Computed values

We ran MACE-MPA-0 (machine-learned potential) on Cs$_{3}$HoBr$_{6}$ (No. 225) (at 1.5 GPa) and found that its volume per atom is 44 Å3/atom. When ordered In$_{0.5}$Ga$_{0.5}$N (No. 8) (+5.4% shear strain between [100] and [010]) is calculated with DFT (PBEsol), the computed direct band gap is 0.332 eV. Measurements on In0.5Ga0.5N (alloy, wurtzite, P63mc) find a band gap of 1.75 eV (film, 295 K, optical absorption). When ordered Ba$_{0.5}$Sr$_{0.5}$HfO$_{3}$ (No. 25) (at 3 GPa) is calculated with DFT (PBEsol), the computed VBM–CBM gap is 3.6 eV. When Pd$_{2}$CrNiO$_{4}$ (No. 10) is calculated with DFT (PBEsol) (remark: doubtful), the spin polarization P close to the Fermi level is 59.10 % and the maximum local spin moment is 2.491 μ_B. When Hf$_{3}$SiO$_{8}$ (No. 10) (at 10 GPa) is calculated with DFT (PBEsol), the volume per atom is 11 Å3/atom. When LuVHg (Fmm2) is calculated with DFT (PBEsol), the volume per atom is 20 Å3/atom. When VCoSi (No. 62) (+1% biaxial strain in the (001) plane, other dimensions held) is calculated with PET-OMAD-S (machine-learned potential), the strain energy per atom is 3.417 meV/atom and the direction-averaged in-plane stress σ$_{ip}$ (positive for tension) is 4.593 GPa. We ran PBE+D3(BJ) on ZrPt$_{3}$Se$_{8}$ (No. 12) (+1.5% uniaxial strain along [001]) and found that its unit-cell edge length a is 22.16 Å, its cell length b is 3.742 Å, its c-axis lattice parameter is 6.464 Å, its volumetric mass density is 8.462 g cm⁻³, its average nearest-neighbor distance ⟨d$_{NN}$⟩ is 2.554 Å and its minimum first-shell distance around Pt is 2.507 Å. When K$_{2}$ZrWO$_{6}$ (No. 123) (at 9 GPa) is calculated with DFT (PBEsol), the density of states within about 0.2 eV of the Fermi energy is 0.104 states/eV per atom. When ordered In$_{0.5}$GaAl$_{0.5}$Se$_{3}$ (No. 146) is calculated with DFT-LDA (remark: doubtful), the density of states within about 0.2 eV of the Fermi energy is 0.014 states/eV per atom. We ran HSEsol on ScBa$_{2}$TaO$_{6}$ (No. 25) and found that its computed direct band gap is 2.827 eV. When ScBa2TaO6 (Fm-3m) is measured, the band gap is 4.66 eV (powder, diffuse reflectance). We ran RPBE on a nanosheet of hafnium diselenide and found that its mean in-plane stiffness (2D Young's modulus) is 66.76 N/m. We ran DFT (PBE) on ordered ZrS$_{1.5}$Se$_{0.5}$ (No. 156) and found that its computed direct band gap is 1.014 eV. We ran r2SCAN meta-GGA on Sc$_{2}$BN$_{3}$ (No. 164) (remark: doubtful: the cell is unstable against strain in DFT) and found that its elastic tensor component C$_{11}$ is 105.3 GPa, its elastic tensor component C$_{12}$ is 468.4 GPa, its elastic tensor component C$_{13}$ is 115.5 GPa, its elastic tensor component C$_{33}$ is 494.4 GPa and its elastic tensor component C$_{44}$ is -50.93 GPa. We ran PET-OMat-S (machine-learned potential) on Ir7Ni (C2/m) (remark: without LO-TO splitting) and found that its highest-frequency Γ mode without LO–TO splitting is 207 1/cm. When BaO (P4/nmm) (on the lattice of PbO) is calculated with rev-vdW-DF2, the minimum optical phonon frequency ω$_{min}$ at the Γ point (imaginary modes negative) is 116.4 1/cm. We ran GLLB-SC on ordered Hf$_{0.5}$Zr$_{0.5}$SnS$_{4}$ (No. 156) and found that its computed direct band gap is 2.556 eV. We ran PBE0@PBE on GeC (P63mc) (on the lattice of SiC) and found that its computed direct band gap is 5.569 eV. We ran MACE-MPA-0 (machine-learned potential) on ordered Ge$_{0.25}$Si$_{0.75}$ (No. 160) and found that its ΔH$_{f}$ is 0.0 eV per atom. We ran r2SCAN meta-GGA on lithium hydride (No. 225) and found that its Hill-averaged shear modulus G$_{H}$ is 47.38 GPa, its modulus of elasticity (Hill average) is 101.3 GPa, its elastic tensor component C$_{11}$ is 90.25 GPa, its elastic tensor component C$_{12}$ is 13.56 GPa and its elastic tensor component C$_{44}$ is 54.57 GPa. Experimentally, it has a shear modulus of 36 GPa (isotropic average of measured elastic constants), a Young's modulus of 79.3 GPa (polycrystal, 298 K, 7Li isotope, Voigt average of single-crystal constants, ultrasound), a C11 of 67.5 GPa (NaCl type, single crystal, 298 K, 7Li isotope, ultrasonic), a C12 of 14.93 GPa (single crystal, 298 K, 7Li isotope, adiabatic) and a C44 of 46.37 GPa (B1, single crystal, 298 K). When ordered Ge$_{2.5}$Si$_{0.5}$N$_{4}$ (No. 6) (+0.75% uniaxial strain along [010]) is calculated with HSE06@PBE, the computed VBM–CBM gap is 3.7 eV. We ran r2SCAN meta-GGA on CaPtGa (No. 62) (-1% uniaxial strain along [100]) and found that its density of states within about 0.4 eV of the Fermi energy is 0.504 states/eV per atom, its strain energy per atom is 0.464 meV/atom and its axial stress under uniaxial loading (tensile positive) is -0.827 GPa. We ran MACE-MPA-0 (machine-learned potential) on VNbN$_{2}$ (No. 156) (remark: doubtful: it relaxed to a cell whose proportions differ from the given one's by over 8%) and found that its bulk modulus K is 177 GPa. We ran DFT (PBEsol) on ordered Mn$_{3}$In$_{0.5}$Ga$_{0.5}$C (No. 225) (no spin) and found that its density of states within about 0.2 eV of the Fermi energy is 1.891 states/eV per atom and its energy difference ΔE with respect to the ferromagnetically initialised state is 155.6 meV per Mn atom.